Calculations on La2RuAlO6 (P4/mmm, No. 123) with WC yield a density of states N(E) averaged over approximately EF ± 0.2 eV of 0.355 states/eV per atom. Calculations on Cd3S2Se (P3m1, No. 156) with r2SCAN yield a calculated E_gap of 1.16 eV. With PBE, we obtain for KMgAs (P4/nmm, No. 129) (-3% isotropic strain within the (100) plane) a unit-cell parameter c of 7.632 Å, a crystallographic density Dx of 2.927 g/cm3, an average nearest-neighbour interatomic distance of 2.919 Å, a shortest K–neighbor distance in the first coordination shell of 3.398 Å, a longest K bond length in the first coordination shell of 3.594 Å and a lattice strain Δd/d0 of the (100) planes of 1.197 %. Experimentally, unstrained KMgAs (P4/nmm) has a = 4.546, c = 7.716 Å. With PBE, we obtain for ordered Hf0.5Zr0.5Ge0.5Si0.5O4 (I-4, No. 82) (+1.5% uniaxial strain parallel to [100]) a calculated min. direct gap of 4.111 eV.